Computed values

We ran HSE06 on Rb2NaMgF6 (Fm-3m) and found that its bulk modulus is 39 GPa. When MgPb3S3Se (R3m) is calculated with PET-MAD-S 1.6 (machine-learned potential), the bulk modulus is 58 GPa. We ran HSE06 on WV₃C₄ (Amm2, orthorhombic) and found that its volume is 11.5 Å³/atom. We ran EAM (force field) on CoPdNi₂ (R3m, rhombohedral) (+2.4% (0001) biaxial strain) and found that its lowest optical phonon at the zone centre (negative if imaginary) is 72.81 cm⁻¹. When fluorite-type PtAl₂ is calculated with MEAM (force field) (remark: without LO-TO splitting), the top optical phonon is 400 cm-1. When NaSbTe2 (P4mm) is calculated with PBEsol (remark: doubtful: the gap is so narrow that the bands may be crossed or inverted), the calculated band gap is 0.09 eV. When NaSbTe2 (alloy, Fm-3m) is measured, the band gap is 0.47 eV. When ScCu₄ZnAl₂ (P4/mmm, tetragonal) is calculated with HSE06 (remark: without LO-TO splitting), the top optical phonon is 298 cm-1. When Mg₄ZnCdS₆ (C2/m, monoclinic) (pressurized to 15 GPa) is calculated with PBEsol+D3(BJ), the calculated band gap is 1.68 eV. When Co₅NiAl₂ (I4/mmm, tetragonal) is calculated with MEAM (force field), the elastic Debye temperature is 569.0 K. When B₄N₃P (Pm, monoclinic) is calculated with PBEsol, the hole mass (harmonic mean over directions) is 0.291 m_e, the shear modulus (Hill average) is 260.9 GPa, the Young's modulus (Hill average) is 600.4 GPa, the Poisson's ratio (Hill average) is 0.151 and the Vickers hardness (empirical estimate) is 39.39 GPa. We ran HSE06+D3 on Sc₂CF₂ (R3̄m, rhombohedral) (+2.25% (0001) biaxial strain) and found that its calculated smallest direct gap is 2.554 eV, its energy relative to the unstrained cell is 12.35 meV/atom and its mean in-plane stress, positive in tension is 6.667 GPa. When LaAlO₃ (P2₁/m, monoclinic) is calculated with SCAN (remark: doubtful: it includes the strain energy of another functional's geometry), the energy of formation is -3.63 eV/atom. In the lab, LaAlO3 (perovskite, R-3c) shows a formation enthalpy of -3.7345 eV/atom (298 K). We ran optB88-vdW on B2 RhIn and found that its calculated band gap is 0.00 eV. We ran r2SCAN on In₄GaSb₅ (R3m, rhombohedral) and found that its density of states within about 0.2 eV of the Fermi level is 0.032 states/eV per atom, its shear modulus (Hill average) is 23.58 GPa, its Young's modulus (Hill average) is 60.22 GPa, its elastic constant C11 is 79.82 GPa, its elastic constant C12 is 29.21 GPa and its elastic constant C13 is 24.77 GPa. When TaPd₂ (Cmcm, orthorhombic) is calculated with r2SCAN-L (remark: doubtful), the volume is 16.0 Å³/atom. Measurements on TaPd2 (Immm) find a volume of 15.36 Å³/atom (diffraction). When SrSnO₃ (Imma, orthorhombic) is calculated with MACE-MPA-0 (machine-learned potential), the volume is 13.7 Å³/atom. Experiment gives SrSnO3 (Pnma) a volume of 13.13 Å³/atom (diffraction). When RbNa₂CuS₂ (I4/mmm, tetragonal) is calculated with PBEsol, the volume is 26.7 Å³/atom. When MoSiN₂ (P3m1, trigonal) is calculated with r2SCAN, the volume is 10.4 Å³/atom. When HfZrLiZn (P4mm, tetragonal) is calculated with optB88-vdW, the density of states within about 0.2 eV of the Fermi level is 0.949 states/eV per atom and the mean Fermi velocity is 2.502 10⁵ m/s. We ran rSCAN on NaCdP (F4̄3m, cubic) and found that its volume is 21.6 Å³/atom. When Sc₃As₂S (P3̄m1, trigonal) (under biaxial strain of +3.6% in the (0001) plane, other dimensions fixed) is calculated with r2SCAN (remark: without LO-TO splitting), the top optical phonon is 255 cm-1. When TlNbO₄ (P2/c, monoclinic) is calculated with HSE06, the calculated band gap is 3.56 eV. When BiTlF6 (R-3) is calculated with HSE06, the energy of formation is -2.14 eV/atom. When Mg₄PdAl (I422, tetragonal) is calculated with revTPSS, the density of states within about 0.2 eV of the Fermi level is 0.322 states/eV per atom.